Simulation summary

When Cr2FeCo9N3 (P-3m1) is calculated with SevenNet-l3i5 (machine-learned potential), the modulus of rigidity (Hill average) is 57.71 GPa, the Hill-averaged Young's modulus is 155.6 GPa, the C11 is 238.9 GPa, the C12 is 135.1 GPa, the C13 is 129.5 GPa and the C33 is 266.9 GPa. Experiment gives Cs3F6Ga (Fm-3m) a volume of 21.08 Å³/atom (diffraction). We ran LDA on Cs₃F₆Ga (I4/mmm) and found that its volume per atom is 19.3 A^3/atom. We ran SCAN+rVV10 on YAgTeSe (P2/m) and found that its effective mass of electrons is 0.33 m_0. When Ca₃NP₂Y (Immm) is calculated with optPBE-vdW, the calculated smallest valence-to-conduction band gap at the same k-point is 0.903 eV. When HNaSe (C2/m) is calculated with HSE06+D3(BJ), the strong-absorption onset (α = 10 μm⁻¹) is 4.434 eV, the reflectance at 589 nm is 8.754 %, the index of refraction at 589 nm is 1.840, the k at 589 nm is 0.000 and the index of refraction at 193 nm is 2.007. We ran PET-OMat-S (machine-learned potential) on HgS (R3m) (on the lattice of CdS) and found that its modulus of rigidity (Hill average) is 16.81 GPa, its Hill-averaged Young's modulus is 45.95 GPa, its C11 is 81.17 GPa, its C12 is 48.11 GPa, its C13 is 42.17 GPa and its C33 is 91.30 GPa. When AuBa (Pnma) (+1.5% uniaxial strain along [010]) is calculated with r2SCAN, the d_max from Ba to its first coordination shell is 3.441 Å and the mean strain normal to the load axis is -0.734 %. We ran r2SCAN on K₄Se₄Th (C2/m) and found that its θD from the mean sound velocity is 165.0 K. When Cd₂Pb₂Se₅Zn (Cm) is calculated with HSE06, the calculated E_gap is 1.94 eV. When A7 P (R-3m) (-1% uniaxial strain along [1-100]) is calculated with LDA, the density of electronic states g(E) within roughly 0.2 eV on either side of the Fermi level is 0.191 states/eV per atom and the Fermi velocity averaged over the Fermi surface is 6.307 10⁵ m/s. When Mo₅Nb₃ (Imm2) is calculated with r²SCAN+SOC, the density of electronic states g(E) within roughly 0.2 eV on either side of the Fermi level is 0.489 states/eV per atom. When COS (R3m) is measured, the refractive index is 1.574 (film, at 670 nm, 50 K, two-angle laser interferometry). We ran G0W0+BSE on COS (R3m) (at 3 GPa) and found that its Eb (lowest direct exciton) is 2.900 eV, its lowest bright exciton energy is 7.072 eV and its index of refraction n at a wavelength of 589 nm accounting for electron-hole attraction is 1.775.